Calculated properties

| compound | symmetry | case | theory | remark | result | experiment |
|---|---|---|---|---|---|---|
| hexagonal Rh$_{3}$BaGe$_{2}$ | No. 191 | La at the Ba position, substitution level 1/6 | TPSS | doubtful: it includes the strain energy of another functional's geometry | ΔE$_{sub}$ -1.09 eV | - |
| rhombohedral SnTi$_{6}$ZrSi$_{3}$ | No. 160 | - | DFT-PBEsol | - | average DOS within approximately ±0.4 eV of the Fermi level 0.923 states/eV per atom; mixing energy relative to ZrTi$_{6}$Sn$_{4}$ and ZrTi$_{6}$Si$_{4}$ in the R$\bar{3}$m structure -5.122 meV per atom | - |
| monoclinic Ru$_{3}$Cu$_{2}$O$_{8}$ | No. 12 | (100)-oriented surface, thickness t = 14.1 Å | r2SCAN+rVV10 | - | average DOS within approximately ±0.2 eV of the Fermi level 0.381 states/eV per atom; spin polarization near E$_{F}$ -64.56 %; largest local spin magnetic moment μ$_{spin}$ 1.176 μB | - |
| orthorhombic NiRu$_{3}$Zr$_{2}$Si$_{2}$Ge | No. 38 | - | WC | doubtful: it includes the strain energy of another functional's geometry | mixing energy relative to Zr$_{2}$Ru$_{3}$NiSi$_{3}$ and Zr$_{2}$Ru$_{3}$NiGe$_{3}$ in the Amm2 structure 19.98 meV per atom | - |
| monoclinic Al$_{5}$In$_{2}$P$_{3}$Sb$_{4}$ | No. 8 | - | PBEsol0 | - | calculated largest E$_{g}$ near the Fermi energy 1.119 eV; calculated ε(lowest unoccupied) − ε(highest occupied) 1.119 eV | - |
| Ca2Pd2Bi | C2/c | (010) surface, 5.6 Å film | DFT-PBEsol | doubtful | average DOS within approximately ±0.2 eV of the Fermi level 0.416 states/eV per atom | - |
| RhHfSi | - | (100) surface slab, ca. 13 Å thick, outermost hafnium exchanged for zirconium | DFT-PBEsol | - | work function 2.83 eV | - |
| In5As4Sb | I-4 | - | GFN1-xTB (tight binding) | - | bulk elastic modulus 49 GPa | - |
| SnAg$_{5}$ | - | (010) surface slab, ~9 Å slab cut parallel to {110} of the cubic parent structure, with Cu occupying the outermost Ag sites | DFT (r2SCAN) | doubtful | work function 4.29 eV | - |
| ZnP2 | Pna21 | - | MACE-MPA-0 (machine-learned potential) | - | bulk elastic modulus 75 GPa | ZnP2 (P43212): bulk modulus = 62.91 GPa (listed as experimental) |
| triclinic Al$_{2}$Te$_{5}$ | No. 2 | - | PET-OMAD-S+D3(BJ) (machine-learned potential) | - | volume per atom 28.6 Å³ per atom | - |
| cubic Ni$_{4}$PtHf | No. 216 | Cu at the Pt position, substitution level 1/4 | BEEF-vdW | - | average DOS within approximately ±0.4 eV of the Fermi level 1.126 states/eV per atom | - |
| trigonal Ni$_{2}$CoV$_{3}$Si$_{3}$ | No. 156 | Ga at the Si position (site 2 of 3), substitution level 1/12 | DFT-PBEsol | - | average DOS within approximately ±0.4 eV of the Fermi level 0.792 states/eV per atom; spin polarization near E$_{F}$ -3.25 %; cell spin magnetic moment 1.311 μB; largest local spin magnetic moment μ$_{spin}$ 0.550 μB | - |
| orthorhombic Sc$_{2}$YN$_{3}$ | No. 59 | (100)-oriented surface, thickness t = 9.7 Å | HISS | - | calculated smallest valence-to-conduction band gap at the same k-point 2.089 eV | - |
| orthorhombic Hg$_{4}$Mg$_{4}$RbCsAs$_{6}$ | No. 69 | - | DFT (r2SCAN) | - | conduction-band effective mass 0.06 mₑ | - |
| trigonal CoAgRb$_{2}$Cl$_{6}$ | No. 164 | (10$\bar{1}$0)-oriented surface, thickness t = 11.8 Å | WC | - | ionization potential 4.61 eV | - |